Calculated properties

AlB2-type VB2 (P6/mmm)
functional: r²SCAN
bulk modulus B_0: 296 GPa
experiment: bulk modulus 262 GPa (high-pressure X-ray diffraction)

C₂K₂MgO₆ (#166)
functional: r²SCAN, Reuss's bound, as under hydrostatic pressure
bulk modulus B_0: 55 GPa
experiment: bulk modulus 57 GPa (single crystal, synchrotron single-crystal XRD in a diamond-anvil cell)